DFT results

crystal; space group; system; theory; remark; result; measured
Ga2HfTi2; P4/mbm; (100) surface, 3.6 Å film; r2SCAN+SOC; -; work function 4.16 eV; -
AgORa2ReS5; I4mm; -; r²SCAN; -; atomic volume 23.2 Å^3/atom; -
PTa; I41md; -; HSE06; -; calculated HOMO-LUMO gap 0.034 eV; -
orthorhombic O3SnSr; Pnma; (001) surface, 8.6 Å film; r²SCAN; -; valence band maximum below the vacuum level 6.18 eV; O3SnSr (Pnma): ionisation energy = 8.024 eV (film, 11 nm, in situ UPS)
ordered Cs0.5Rb0.5Hg; P-1; -; r2SCAN+SOC; doubtful: it includes the strain energy of another functional's geometry; E_mix (ref. CsHg and RbHg, both P-1) 4.564 meV per atom; -
TiNb10; C2/m; (001) surface, 6.2 Å film; r²SCAN; -; electronic density of states near the Fermi level (within about 0.2 eV) 1.100 states/eV per atom; -
Mn3Sn2; -; (10-11)-oriented film, about 9 Å thick, with Ga for the outermost Sn; PBEsol; doubtful; net magnetic moment μ 0.43 μB per atom; -
Cd3Hg2S3Se2; C2; (100) surface, 18.8 Å film; PBEsol; -; valence band maximum below the vacuum level 5.85 eV; -